{"formula": "InGa5P2Sb4", "sg": "P3m1", "case": "under an applied pressure of 3 GPa", "xc": "MACE-MPA-0 (machine-learned potential)", "volume [Å³/atom]": 26.4}
{"formula": "Nb6MoPd", "sg": "Cmmm", "case": "at 6 GPa", "xc": "MACE-MPA-0 (machine-learned potential)", "volume [Å³/atom]": 17.0}
{"formula": "SbICl6", "sg": "P-421m", "xc": "HSE06+D3", "volume [Å³/atom]": 34.7}
{"formula": "BaCrPO6", "sg": "P312", "xc": "PBEsol", "volume [Å³/atom]": 12.6}
{"formula": "Ti5W intermetallic", "sg": "Amm2", "xc": "PBEsol", "volume [Å³/atom]": 16.2}
{"formula": "Fe3Pt2Ni", "sg": "P3m1", "xc": "r2SCAN", "volume [Å³/atom]": 13.2}
{"formula": "C7H6N4S", "sg": "P-1", "case": "under an applied pressure of 1 GPa", "xc": "r²SCAN+D3(BJ)", "volume [Å³/atom]": 9.9, "lab value": "C7H6N4S (P-1) at ambient pressure: volume 11.13 Å³/atom (100 K, diffraction)"}
{"formula": "HfMn2As2", "sg": "I4/mmm", "case": "+0.5% biaxial strain in the (110) plane", "xc": "PET-OMat-S (machine-learned potential)", "volume [Å³/atom]": 15.1}